{"formula": "Ca₂Cu₇Al₃", "sg": "No. 10", "case": "silicon substitutional on aluminum (Si_{Al}) (next to 2 Al and 6 Cu), substitution level 1/6", "xc": "r²SCAN", "cell parameter a [Å]": 5.164, "b lattice parameter [Å]": 4.060, "lattice parameter c [Å]": 8.894, "avg. dopant–NN distance (8 neighbors) [Å]": 2.539, "relative change in volume per atom [%]": -1.105}
{"formula": "CaPd₆Bi", "sg": "No. 123", "case": "europium substitutional on calcium (Eu_{Ca}), substitution level 1/4", "xc": "PBEsol", "cell parameter a [Å]": 4.069, "lattice parameter c [Å]": 8.097, "avg. dopant–NN distance (12 neighbors) [Å]": 2.897, "relative change in volume per atom [%]": 0.519}
{"formula": "Ti4Cu2O", "sg": "Fd-3m", "case": "Cr substituting for Ti (6-fold site), 1 in 16", "xc": "r²SCAN", "cell parameter a [Å]": 11.36, "avg. dopant–NN distance (6 neighbors) [Å]": 2.445, "relative change in volume per atom [%]": -0.678}
{"formula": "Pb₄Zr₃TiO₁₂", "sg": "No. 8", "case": "sulfur substitutional on oxygen (S_{O}) (site 2 of 7), 4.17% S substitution", "xc": "HSE06", "cell parameter a [Å]": 11.31, "b lattice parameter [Å]": 11.31, "lattice parameter c [Å]": 4.714, "avg. dopant–NN distance (2 neighbors) [Å]": 2.710, "relative change in volume per atom [%]": 6.333}
{"formula": "Fe₃Al", "sg": "No. 63", "measured": "Fe3Al (DO3, Fm-3m): density = 6.72 g/cm³ (listed for Cr-containing Fe3Al (about 5% Cr, minor Mo, Nb, Zr, B))", "xc": "PBEsol", "cell parameter a [Å]": 5.108, "b lattice parameter [Å]": 8.844, "lattice parameter c [Å]": 4.116, "density [g/cm3]": 6.947, "⟨dNN⟩ [Å]": 2.470, "mean Al–neighbor distance (12 nearest neighbors) [Å]": 2.562}
{"formula": "K₂MoO₂S₂", "sg": "No. 15", "xc": "HSE06", "cell parameter a [Å]": 11.58, "b lattice parameter [Å]": 7.077, "lattice parameter c [Å]": 10.09}
{"formula": "BaCrO₄", "sg": "No. 62", "measured": "a = 9.103, b = 5.526, c = 7.337 Å (diffraction, on the paper's own axes), density = 4.49 g/cm³ (powder, pigment)", "xc": "HSE06", "cell parameter a [Å]": 9.075, "b lattice parameter [Å]": 5.611, "lattice parameter c [Å]": 7.357, "density [g/cm3]": 4.492, "⟨dNN⟩ [Å]": 1.807, "smallest interatomic separation [Å]": 1.613}
{"formula": "ScCl₂Br", "sg": "No. 12", "xc": "r²SCAN+D3(BJ)", "cell parameter a [Å]": 6.371, "b lattice parameter [Å]": 11.40, "lattice parameter c [Å]": 6.319, "density [g/cm3]": 2.980, "⟨dNN⟩ [Å]": 2.529, "angle between the a and c axes of the conventional cell [°]": 108.0}
{"formula": "Hf₄MnRh₃", "sg": "No. 123", "xc": "PBEsol", "cell parameter a [Å]": 3.213, "lattice parameter c [Å]": 12.72}
{"formula": "Mg₂Ir₅GaB₂", "sg": "No. 127", "case": "gold substitutional on iridium (Au_{Ir}) (4-fold site), substitution level 1/20", "xc": "r²SCAN", "cell parameter a [Å]": 9.410, "lattice parameter c [Å]": 2.943, "avg. dopant–NN distance (4 neighbors) [Å]": 2.341, "relative change in volume per atom [%]": 0.806}
{"formula": "PdCoO₂ delafossite", "case": "ruthenium substitutional on palladium (Ru_{Pd}), substitution level 1/7", "xc": "r²SCAN", "cell parameter a [Å]": 2.825, "lattice parameter c [Å]": 17.78, "avg. dopant–NN distance (2 neighbors) [Å]": 1.972, "relative change in volume per atom [%]": 0.135}
{"formula": "PtTa₂Se₆", "sg": "No. 12", "xc": "r²SCAN+rVV10", "cell parameter a [Å]": 12.64, "b lattice parameter [Å]": 3.385, "lattice parameter c [Å]": 10.48, "density [g/cm3]": 8.540, "⟨dNN⟩ [Å]": 2.525, "angle between the a and c axes of the conventional cell [°]": 116.6}
{"formula": "WMo3S6Te2", "sg": "P-6m2", "case": "Nb substituting for Mo (next to 6 S), 1 in 9", "xc": "r²SCAN+rVV10", "cell parameter a [Å]": 3.263, "lattice parameter c [Å]": 25.64, "avg. dopant–NN distance (6 neighbors) [Å]": 2.458, "relative change in volume per atom [%]": -0.162}
{"formula": "RbAlPH", "sg": "P63mc", "case": "As substituting for P, 1 in 18", "xc": "HSE06", "cell parameter a [Å]": 3.977, "lattice parameter c [Å]": 12.77, "avg. dopant–NN distance (3 neighbors) [Å]": 2.476, "relative change in volume per atom [%]": 0.395}
{"formula": "MgCd₄Hg₃S₈", "sg": "No. 156", "case": "zinc substitutional on mercury (Zn_{Hg}) (site 3 of 3), substitution level 1/9", "xc": "r²SCAN", "cell parameter a [Å]": 4.141, "lattice parameter c [Å]": 26.94, "avg. dopant–NN distance (4 neighbors) [Å]": 2.361, "relative change in volume per atom [%]": -1.189}
{"formula": "Mg₆Ag₂Ga", "sg": "No. 164", "xc": "r²SCAN", "cell parameter a [Å]": 4.781, "lattice parameter c [Å]": 8.837}
{"formula": "GaAl₇N₄P₄", "sg": "No. 8", "xc": "r²SCAN", "cell parameter a [Å]": 5.999, "b lattice parameter [Å]": 3.463, "lattice parameter c [Å]": 23.25}
{"formula": "TlTaF6", "sg": "R-3m", "xc": "r²SCAN", "cell parameter a [Å]": 7.726, "lattice parameter c [Å]": 7.763}
{"formula": "LiYF₄", "sg": "No. 88", "case": "hafnium substitutional on yttrium (Hf_{Y}), substitution level 1/4", "xc": "HSE06", "cell parameter a [Å]": 5.162, "lattice parameter c [Å]": 10.63, "avg. dopant–NN distance (8 neighbors) [Å]": 2.213, "relative change in volume per atom [%]": -1.646}
{"formula": "V2Si2O7", "sg": "Fd-3m", "case": "S substituting for O (next to 4 V), 1 in 28", "xc": "r²SCAN", "cell parameter a [Å]": 9.258, "avg. dopant–NN distance (4 neighbors) [Å]": 2.238, "relative change in volume per atom [%]": 4.750}
{"formula": "paramontroseite VO₂", "measured": "a = 9.446 Å (quoted from Muller and Joubert, on the paper's own axes)", "xc": "r²SCAN", "cell parameter a [Å]": 9.285, "b lattice parameter [Å]": 2.835, "lattice parameter c [Å]": 4.808}
{"formula": "In3Se4", "sg": "R-3m", "case": "Ag substituting for In (3-fold site), 1 in 12", "xc": "r²SCAN+D3(BJ)", "cell parameter a [Å]": 3.998, "lattice parameter c [Å]": 37.98, "avg. dopant–NN distance (3 neighbors) [Å]": 2.675, "relative change in volume per atom [%]": -0.670}
{"formula": "MgCoGe", "sg": "P4/nmm", "measured": "a = 3.896, c = 6.193 Å (X-ray diffraction)", "xc": "r²SCAN", "cell parameter a [Å]": 3.855, "lattice parameter c [Å]": 6.119}
{"formula": "Ta₂MoGa", "sg": "No. 123", "xc": "r²SCAN", "cell parameter a [Å]": 3.341, "lattice parameter c [Å]": 5.923}